formula  symmetry  case  theory  remark  result  measured
CsKAgInCl$_6$  P4/nmm  -  GGA-PBEsol  doubtful  hole mass (harmonic mean over directions) 0.646 m_e  -
MgCd$_2$Se$_3$  P2$_1$  under uniaxial strain of +1% in the [010] direction, other dimensions fixed  vdW-DF  -  hole mass (harmonic mean over directions) 0.371 m_e  -
W$_2$SeTe$_3$  P$\bar{3}$m1  P$\bar{3}$m1 site ordering, fraction of unlike pairs = 20%  r²SCAN+rVV10  -  electron effective mass 0.50 m_e  -
InAlCdO4  R3m  on the lattice of InAlZnO4  GGA-PBEsol  doubtful  hole mass (harmonic mean over directions) 2.425 m_e  -
wurtzite InAs  P6$_3$mc  -  GGA-PBE  doubtful  elastic constant C44 20.27 GPa; Poisson's ratio (Hill average) 0.293; Vickers hardness (empirical estimate) 3.561 GPa; longitudinal speed of sound in a polycrystal 3.881 km/s; transverse speed of sound in a polycrystal 2.100 km/s; elastic Debye temperature 225.9 K  InAs (F-43m): Poisson's ratio = 0.3, microindentation hardness = 380 kgf/mm², longitudinal speed of sound = 4.28 km/s, transverse speed of sound = 2.35 km/s; InAs (sphalerite, F-43m): Debye temperature = 249 K
ZrTi2Si3O12  P1  -  HSE03  -  calculated band gap 5.62 eV  -
TaTiSi$_2$  Pmmm  -  r²SCAN  -  formation energy -0.38 eV/atom  -
ZnCdPbO$_3$  P4mm  -  r²SCAN  -  density of states within about 0.4 eV of the Fermi level 0.042 states/eV per atom  -
GaAlP$_2$  P$\bar{4}$m2  (001) plane strained biaxially by +1.5%, remaining dimensions unchanged  GFN1-xTB (tight binding)  without LO-TO splitting  highest zone-center phonon 376 cm-1  -
Mg$_3$Zn$_3$Al$_4$N$_8$  C2  -  mBJ  -  calculated band gap 2.99 eV  -
Hf$_2$ZrTiN$_4$Br$_4$  -  two-dimensional (2D) nanosheet, both in-plane lattice constants changed by +2.25%  r²SCAN  -  energy relative to the unstrained cell 13.57 meV/atom; mean in-plane stress, positive in tension 4.015 N/m  -
TiNbRu4Al2  P4/mmm  -  PET-OMAD-S (machine-learned potential)  -  shear modulus (Hill average) 111.8 GPa; Young's modulus (Hill average) 285.8 GPa; elastic constant C11 362.1 GPa; elastic constant C12 149.0 GPa; elastic constant C13 133.0 GPa; elastic constant C33 380.0 GPa  -
Cd$_2$HgS$_2$Se  P3m1  biaxially strained by +1.6% in the (0001) plane  GGA-PBE  -  lowest optical phonon at the zone centre (negative if imaginary) 26.48 cm⁻¹  -
Hg$_6$S$_5$Se  P3m1  -  SevenNet-0 (machine-learned potential)  -  elastic constant C44 10.06 GPa; Poisson's ratio (Hill average) 0.384; longitudinal speed of sound in a polycrystal 2.932 km/s; transverse speed of sound in a polycrystal 1.274 km/s; elastic Debye temperature 141.5 K  -
Sn$_2$PtSe$_6$  P$\bar{3}$m1  pressurized to 4.5 GPa  PBE+D3(BJ)  -  change in volume -8.235 %  -
In$_3$GaSb$_4$  P$\bar{4}$3m  -  GGA-PBE  -  volume 34.8 Å³/atom  -
TiTaSi$_4$  Amm2  biaxially strained by +1.5% in the (001) plane  DFT-LDA  -  density of states within about 0.2 eV of the Fermi level 0.422 states/eV per atom; energy relative to the unstrained cell 6.495 meV/atom; mean in-plane stress, positive in tension 4.780 GPa  -
ZnSnO$_2$  Pm  -  PBE+D3(BJ)  -  calculated band gap 0.25 eV  -
rutile HfO2  P42/mnm  -  GGA-PBE  doubtful; without LO-TO splitting  highest zone-center phonon 778 cm-1  HfO2 (P21/c): highest zone-centre phonon = 773 cm⁻¹ (Raman scattering)
NbS$_2$  -  two-dimensional (2D) nanosheet, both in-plane lattice constants changed by +1%  GGA-PBE  -  work function 6.20 eV  -
BaCr$_2$Bi$_2$O  P4/mmm  -  HSEsol  -  largest spin moment on one atom 3.455 μB  -
PbSnO$_3$  Pm$\bar{3}$m  with the lattice vectors of PbTiO$_3$  PBEsol+U+SOC  -  calculated band gap 2.66 eV  unstrained PbSnO3 (Fd-3m): band gap = 2.8 eV (powder, UV-vis diffuse reflectance)
PbZnSeTe  R3m  -  GGA-PBE  -  calculated smallest direct gap 1.424 eV  -
Pd4GeSi3  Pm  -  DFT-LDA  -  density of states within about 0.2 eV of the Fermi level 0.292 states/eV per atom  -